Simulation summary

When anatase TiO2 in I41/amd (at 7.5 GPa) is calculated with HSE06, the theoretical band-gap energy is 3.57 eV. Measurements on TiO2 (anatase, I41/amd) at ambient pressure find a band gap of 3.3 eV (approximate value). We ran MS2 on MgCdSSe in R3m, no. 160 and found that its harmonic mean of the directional hole effective masses is 0.460 m_e. We ran RPBE on Al5MoTi2 in P4/mmm, no. 123 (remark: doubtful: the average over energy may be far from the value at the Fermi level itself, and can even change the other way) and found that its D(E) averaged from about 0.2 eV below to about 0.2 eV above E_F is 0.589 states/eV per atom. When CdMgS2 in P-4m2, no. 115 ((001)-plane biaxial strain: +3%, cell clamped out of plane) is calculated with PBEsol, the average nearest-neighbor distance is 2.518 angstrom, the shortest S–X distance (X in the first shell) is 2.500 angstrom and the maximum distance from S to its first-shell neighbors is 2.571 angstrom. We ran PBE on ZrSiC2 in R3m (remark: doubtful: it includes the strain energy of another functional's geometry) and found that its enthalpy of formation is 0.32 eV/atom. When magnesium germanium nitride in R3m, no. 160 (-0.75% (0001) biaxial strain) is calculated with optB88-vdW (remark: doubtful: the gap is so narrow that the bands may be crossed or inverted), the theoretical minimum direct energy gap is 0.037 eV. Experiment gives MgGeN2 (Pna21) a band gap of 4.28 eV (film, optical transmittance). When CaCP2 in R-3m, no. 166 is calculated with PBEsol, the enthalpy of formation is 0.03 eV/atom. We ran PBEsol on cubic aluminum phosphide (external pressure of 6 GPa) and found that its lattice parameter a is 5.358 angstrom, its D_calc is 2.503 g/cm^3, its average nearest-neighbor distance is 2.320 angstrom, its shortest Al–X distance (X in the first shell) is 2.320 angstrom, its maximum distance from Al to its first-shell neighbors is 2.320 angstrom and its volume strain ε_V is -5.913 %. When AlP (F-43m) at ambient pressure is measured, a = 5.46 Å (300 K). When AlP (zincblende, F-43m) at ambient pressure is measured, the density is 2.424 g/cm³ (calculated from crystal structure). When B1 silver bromide (external pressure of 2 GPa) is calculated with PET-OMAD-S (machine-learned potential), the bulk modulus B_0 is 60 GPa. Experimentally, AgBr (rock salt, Fm-3m) at ambient pressure has a bulk modulus of 40.6 GPa (single crystal, from stiffness constants). When ZnBeSeTe in R3m, no. 160 (ε_[0001] = +3%, uniaxial) is calculated with PBEsol, the V/N is 22.5 A^3/atom. When zinc-blende cadmium selenide in F-43m, no. 216 is calculated with HSE06, the theoretical minimum direct energy gap is 1.235 eV. As measured, it has a band gap of 1.7 eV (zincblende, 300 K). When GaLi in Fd-3m, no. 227 is calculated with LDA (remark: doubtful), the D(E) averaged from about 0.4 eV below to about 0.4 eV above E_F is 0.136 states/eV per atom.